With r2SCAN, we obtain for Cs1 O3 Rb1 Sn2 [R-3m, no. 166] a V/N of 25 Å³ per atom.
With PBEsol, we obtain for As3 B2 In2 P1 [Fmm2, no. 42] a V/N of 19 Å³ per atom.
With PBEsol, we obtain for Cd3 Se4 Sn1 [I4/mmm, no. 139] a V/N of 23 Å³ per atom.
Calculations on Cd2 Co2 Hf1 Ir2 Zr1 [P-4m2, no. 115] with r2SCAN yield a V/N of 16 Å³ per atom.
Calculations on Co3 Fe1 Pd1 [P1, no. 1] (Cm order) with r2SCAN yield a V/N of 12 Å³ per atom.
With HSE06+D3, we obtain for Bi1 Cl4 Cu2 S2 Sb1 [Amm2, no. 38] a V/N of 22 Å³ per atom.
With HSE06, we obtain for Ag2AlBSe4 [I-4] a V/N of 22 Å³ per atom.
With r2SCAN, we obtain for Ge1 Ni3 [P63/mmc, no. 194] a V/N of 11 Å³ per atom.
With HSE12, we obtain for As4 Ca1 La1 Ni4 [P4/mmm, no. 123] a V/N of 16 Å³ per atom.
With PBEsol, we obtain for O3-NaCoO2 [R-3m] (+0.5% uniaxial strain along [1-100]) a V/N of 9 Å³ per atom.
With PBEsol, we obtain for Ba2Al7Sn [P-4m2] a V/N of 24 Å³ per atom.
When C9H7N5 (P-1) is measured, the volume is 10.68 Å³/atom (293 K, diffraction). Calculations on C9H7N5 [P-1] with r²SCAN+D3(BJ) yield a V/N of 10 Å³ per atom.
With PBEsol, we obtain for Cd1 Ga4 P4 Se1 [R3m, no. 160] a V/N of 21 Å³ per atom.
With r²SCAN+rVV10, we obtain for F6 Pt1 Ta1 [C2/m, no. 12] (-2.4% biaxial strain in the (100) plane) a V/N of 14 Å³ per atom.
Calculations on In7 N1 P6 [I-4m2, no. 119] with GFN1-xTB (tight binding) yield a V/N of 25 Å³ per atom.
Calculations on Sn1 Te3 [P4/nmm, no. 129] (started as P21/m) with r²SCAN+rVV10 yield a V/N of 32 Å³ per atom.